Simulation summary

| crystal | space group | observed | method | remark | result |
|---|---|---|---|---|---|
| LaNiO3 | R-3c | - | r²SCAN | - | maximum local moment m_max 0.98 μB; volume magnetization μ0M 0.21 T; magnitude of the spin polarization at the Fermi level 100 %; E(lowest non-FM order) − E(FM) 12.6 meV per magnetic atom |
| CsFeO2 | C2/c | CsFeO2 (Pbca): ordered moment 3.9 μB (for Fe, neutron powder diffraction) | r²SCAN+U | - | maximum local moment m_max 3.63 μB; volume magnetization μ0M 0.00 T; E(lowest non-FM order) − E(FM) -176 meV per magnetic atom |
| CrGeO4 | I41md | - | r²SCAN+U | - | maximum local moment m_max 1.84 μB; volume magnetization μ0M 0.41 T; magnitude of the spin polarization at the Fermi level 100 %; E(lowest non-FM order) − E(FM) 29.6 meV per magnetic atom |
| CoZr2S4 | Cm | - | r²SCAN | - | maximum local moment m_max 1.55 μB; volume magnetization μ0M 0.09 T |
| AgCoF5 | C2/m | - | r²SCAN+U | - | maximum local moment m_max 3.05 μB; volume magnetization μ0M 0.00 T; E(lowest non-FM order) − E(FM) -29 meV per magnetic atom |
| U3BN3 | P2/m | - | r²SCAN | - | maximum local moment m_max 1.55 μB; volume magnetization μ0M 0.00 T; magnitude of the spin polarization at the Fermi level 0.0 %; E(lowest non-FM order) − E(FM) -23 meV per magnetic atom |
| Cr2TeO6 | P42/mnm | ordered moment 2.45 μB (for Cr, 4.2 K) | PBE | - | maximum local moment m_max 2.24 μB; volume magnetization μ0M 0.00 T; E(lowest non-FM order) − E(FM) -74 meV per magnetic atom |
| AgMn(SO4)2 | P-1 | - | r²SCAN+U | - | maximum local moment m_max 3.44 μB; volume magnetization μ0M 0.31 T; E(lowest non-FM order) − E(FM) 0.0 meV per magnetic atom |
| EuFe4Al8 | I4/mmm | - | r²SCAN | - | maximum local moment m_max 6.68 μB; volume magnetization μ0M 0.05 T; magnitude of the spin polarization at the Fermi level 52 %; E(lowest non-FM order) − E(FM) -20 meV per magnetic atom |
| rhenium(IV) fluoride (ReF4) | P-1 | - | r²SCAN | the magnetic order is undecided | maximum local moment m_max 0.85 μB; volume magnetization μ0M 0.00 T; E(lowest non-FM order) − E(FM) -0.5 meV per magnetic atom |
| SrNpF6 | P21/m | - | r²SCAN | - | maximum local moment m_max 2.61 μB; volume magnetization μ0M 0.00 T; E(lowest non-FM order) − E(FM) -1 meV per magnetic atom |
| Fe2Ir2Al | I4/mmm | - | PBE | - | maximum local moment m_max 2.92 μB; volume magnetization μ0M 1.19 T; magnitude of the spin polarization at the Fermi level 49 %; E(lowest non-FM order) − E(FM) 49 meV per magnetic atom |
| Co23B6 | Fm-3m | - | r²SCAN | - | maximum local moment m_max 2.23 μB; volume magnetization μ0M 1.44 T; magnitude of the spin polarization at the Fermi level 54 %; E(lowest non-FM order) − E(FM) 23 meV per magnetic atom |
| type-a potassium trifluorocuprate(II) | - | ordered moment 0.49 μB (for Cu) | HSE06 | - | maximum local moment m_max 0.81 μB; volume magnetization μ0M 0.00 T; E(lowest non-FM order) − E(FM) -28 meV per magnetic atom |
| NbMoSe4 | Pm | - | r²SCAN+rVV10 | - | maximum local moment m_max 0.32 μB; volume magnetization μ0M 0.00 T; E(lowest non-FM order) − E(FM) -22 meV per magnetic atom |
| MgCu2-type ZrFe2 | - | ordered moment 2.11 μB (single crystal, for Fe, 4.2 K, polarized and unpolarized neutron diffraction), saturation moment per atom 1.04 μB (cubic Laves, polycrystal, 4.2 K, saturation magnetization) | r²SCAN | - | maximum local moment m_max 2.51 μB; volume magnetization μ0M 0.93 T; magnitude of the spin polarization at the Fermi level 11 %; E(lowest non-FM order) − E(FM) 101 meV per magnetic atom |
| cobalt dihydroxide (Co(OH)2) | Fdd2 | - | r²SCAN | - | maximum local moment m_max 2.41 μB; volume magnetization μ0M 0.00 T; E(lowest non-FM order) − E(FM) -53 meV per magnetic atom |
| Sr2Cu3O5 | Cmmm | - | r²SCAN+rVV10 | - | maximum local moment m_max 0.50 μB; volume magnetization μ0M 0.00 T |
| KAgFeSe2 | Cccm | - | r²SCAN | - | maximum local moment m_max 3.34 μB; volume magnetization μ0M 0.00 T; E(lowest non-FM order) − E(FM) -17 meV per magnetic atom |
| La2ScMoO6 | P21/c | - | r²SCAN | - | maximum local moment m_max 1.58 μB; volume magnetization μ0M 0.00 T; E(lowest non-FM order) − E(FM) -14.7 meV per magnetic atom |
| EuB2O3F2 | Pmn21 | - | r²SCAN | the magnetic order is undecided | maximum local moment m_max 6.77 μB; volume magnetization μ0M 0.93 T; E(lowest non-FM order) − E(FM) 0.0 meV per magnetic atom |
| SrFeF6 | C2/m | - | r²SCAN+U | - | maximum local moment m_max 3.27 μB; volume magnetization μ0M 0.45 T |
| CsRbAgF6 | Cm | - | r²SCAN | the magnetic order is undecided | maximum local moment m_max 0.37 μB; volume magnetization μ0M 0.00 T; E(lowest non-FM order) − E(FM) -1 meV per magnetic atom |
| Ca2TiReO6 | P21/m | - | r²SCAN | - | maximum local moment m_max 1.16 μB; volume magnetization μ0M 0.00 T; E(lowest non-FM order) − E(FM) -253 meV per magnetic atom |